Calculated properties

BiGaO<sub>3</sub> [#8]
functional: HSE
shortest distance from Ga to its first shell of neighbours: 1.822 Å
longest distance from Ga to its first shell of neighbours: 1.994 Å

A15 V<sub>3</sub>Pd
functional: DFT-LDA
volume: 13 Å³ per atom
experimental value: volume = 14.07 Å³/atom (diffraction)